First-principles data

PBEsol run on Cr2GaC MAX phase, +1.5% strain applied along the [1-100] axis finished: unit-cell parameter a = 2.869 Å, lattice parameter c = 12.32 Å, calculated density = 7.081 g cm⁻³, mean nearest-neighbour distance = 2.115 Å, shortest C–neighbor distance in the first coordination shell = 1.947 Å, longest C–X distance (X = first-shell neighbor) = 1.961 Å; vs expt.: unstrained Cr2GaC (P63/mmc): a = 2.88, c = 12.61 Å, density = 6.81 g/cm³ (theoretical density from lattice parameters)
r²SCAN run on Hf2WMoN4 (space group C2/m), +2.4% uniaxial strain along [010] finished: unit-cell parameter a = 12.61 Å, b-axis lattice constant = 3.012 Å, lattice parameter c = 5.061 Å, calculated density = 13.07 g cm⁻³, mean nearest-neighbour distance = 2.223 Å, shortest N–neighbor distance in the first coordination shell = 2.212 Å
rVV10 run on ScGe2InTe5 (space group P3m1, no. 156), -0.5% (0001) biaxial strain finished: unit-cell parameter a = 4.257 Å, lattice parameter c = 17.28 Å, calculated density = 5.774 g cm⁻³, mean nearest-neighbour distance = 2.941 Å, shortest Ge–neighbor distance in the first coordination shell = 2.956 Å, longest Ge–X distance (X = first-shell neighbor) = 3.134 Å
PBEsol run on PtSn3P2 (space group P1, no. 1), -0.8% (001) biaxial strain finished: unit-cell parameter a = 5.352 Å, b-axis lattice constant = 5.995 Å, lattice parameter c = 8.922 Å, calculated density = 7.577 g cm⁻³, mean nearest-neighbour distance = 2.489 Å, shortest Sn–neighbor distance in the first coordination shell = 2.525 Å
PBE run on Pd5Ni2Cu3B2 (space group F-43m, no. 216) finished: unit-cell parameter a = 10.56 Å
PBE+D3(BJ) run on W3MoSe8 (space group Imm2, no. 44), -0.5% (001) biaxial strain finished: unit-cell parameter a = 3.264 Å, b-axis lattice constant = 25.41 Å, lattice parameter c = 5.690 Å, calculated density = 9.002 g cm⁻³, mean nearest-neighbour distance = 2.531 Å, shortest W–neighbor distance in the first coordination shell = 2.530 Å
rev-vdW-DF2 run on Ge2InGaTe5 (space group P3m1, no. 156), +1% (0001) biaxial strain finished: unit-cell parameter a = 4.243 Å, lattice parameter c = 16.43 Å, calculated density = 6.274 g cm⁻³, mean nearest-neighbour distance = 2.900 Å, shortest Ge–neighbor distance in the first coordination shell = 2.919 Å, longest Ge–X distance (X = first-shell neighbor) = 3.034 Å
PBEsol run on Ni4ZnO5 (space group Immm, no. 71), -0.75% (001) biaxial strain finished: unit-cell parameter a = 2.911 Å, b-axis lattice constant = 4.156 Å, lattice parameter c = 14.76 Å, calculated density = 7.071 g cm⁻³, mean nearest-neighbour distance = 2.054 Å, shortest Ni–neighbor distance in the first coordination shell = 2.046 Å
PBEsol run on InGaP2 (space group P3m1, no. 156), +1.6% (0001) biaxial strain finished: unit-cell parameter a = 4.050 Å, lattice parameter c = 6.546 Å, calculated density = 4.402 g cm⁻³, mean nearest-neighbour distance = 2.420 Å, shortest Ga–neighbor distance in the first coordination shell = 2.362 Å, longest Ga–X distance (X = first-shell neighbor) = 2.445 Å
PBEsol run on In3Ga2P4As (space group R3m, no. 160), under 4 GPa finished: unit-cell parameter a = 3.993 Å, lattice parameter c = 49.07 Å, calculated density = 5.019 g cm⁻³, mean nearest-neighbour distance = 2.399 Å, shortest As–neighbor distance in the first coordination shell = 2.432 Å, longest As–X distance (X = first-shell neighbor) = 2.582 Å
r²SCAN run on CaAgGe (space group P-62m), +1.5% biaxial strain in the (0001) plane finished: unit-cell parameter a = 7.185 Å, lattice parameter c = 4.389 Å, calculated density = 5.600 g cm⁻³, mean nearest-neighbour distance = 2.881 Å, shortest Ag–neighbor distance in the first coordination shell = 2.789 Å, longest Ag–X distance (X = first-shell neighbor) = 3.449 Å
PBE run on EuOs4Sb12 (space group Im-3), +1% uniaxial strain along [111] finished: unit-cell parameter a = 9.444 Å, calculated density = 9.360 g cm⁻³, mean nearest-neighbour distance = 2.707 Å, shortest Sb–neighbor distance in the first coordination shell = 2.655 Å, longest Sb–X distance (X = first-shell neighbor) = 3.023 Å, mean transverse normal strain = -0.320 %; vs expt.: unstrained EuOs4Sb12 (Im-3): a = 9.319 Å (X-ray diffraction)